First-principles data

We ran PBE on InLiO in P4222 (at 2 GPa) and found that its mean atomic volume is 17 Å³ per atom.
We ran r2SCAN on corundum-type indium oxide and found that its computed min. direct gap is 1.836 eV. Experimentally, In2O3 (cubic bixbyite, Ia-3) has a band gap of 2.7 eV (single crystal, photoemission).
When lithium titanium silicate in P4/nmm ((001) in-plane biaxial strain of -0.75%) is calculated with PBE, the mean atomic volume is 10 Å³ per atom.
When lithium iron nitride in Ibam (pressurized to 12 GPa) is calculated with PBEsol, the net magnetization is 0.1 μB per atom.
When Mg₄Zn₃O₇ in Cm (-1.5% axial strain in the [001] direction) is calculated with SevenNet-l3i5 (machine-learned potential), the total energy per atom referenced to zero strain is 1.680 meV per atom and the tension-positive uniaxial stress is -3.590 GPa.
We ran r2SCAN on KScSn₂O₆ in Pmm2 and found that its formation enthalpy is -2.2 eV atom⁻¹.
When LaCl3 in P63/m (on the lattice of LaBr3) is calculated with PBE (remark: doubtful), the εs is 17. Experiment gives unstrained LaCl3 (hexagonal, P63/m) a static permittivity of 8.02 (single crystal, in the basal plane, 82 K, IR reststrahlen reflection fit).
We ran PBEsol on NiAs-type MoN in P63/mmc and found that its electronic DOS in a window of about ±0.2 eV centered on the Fermi energy is 0.784 states/eV per atom.
We ran HSE06@PBE on Mg2SiGeO6 in Cm and found that its computed Eg is 5.3 eV.
When TiSiC₂ in P6₃mc is calculated with PET-MAD-S 1.6+D3(BJ) (machine-learned potential) (remark: without LO-TO splitting), the top zone-centre optical mode is 850 1/cm.
We ran PBEsol on HfZrTiSiO₈ in P2 ((100) in-plane biaxial strain of -2%) and found that its average electron effective mass is 0.98 m_e.
We ran r2SCAN on Sn3Si7 in I-4m2 (+1.5% uniaxial strain along [001], other dimensions held) and found that its electronic DOS in a window of about ±0.2 eV centered on the Fermi energy is 0.107 states/eV per atom, its total energy per atom referenced to zero strain is 2.047 meV per atom and its tension-positive uniaxial stress is 1.860 GPa.